DFT results

Compound; Space group; Functional; Remark; Result; expt.
zircon LuVO4; -; an optimally tuned hybrid with spin-orbit coupling; -; computed band gap 5.11 eV; band gap 3.79 eV (normal-incidence reflectance maximum)
CoNb3Se6; P6322; r2SCAN meta-GGA; -; bulk modulus 75 GPa; -
Cu2CoTeO6; Ibca; r²SCAN+U+rVV10; -; bulk modulus 171 GPa; -
Sr6YGa(BO3)6; R-3; r2SCAN meta-GGA; -; net moment 0.00 μB/atom; -
Ca4GaSi3; Pmm2; r2SCAN meta-GGA; -; bulk modulus 53 GPa; -
MoAl5; R-3c; r2SCAN meta-GGA; -; net moment 0.00 μB/atom; -
Cd8Te7S; P-42m; r²SCAN+rVV10; -; volume 33.5 Å³/atom; -
SrY4Mg5; P4/mmm; r2SCAN meta-GGA; the magnetic order is undecided; "largest atomic moment 0.12 μB; magnetisation 0.01 T; size of the spin polarisation at Fermi level 2 %"; -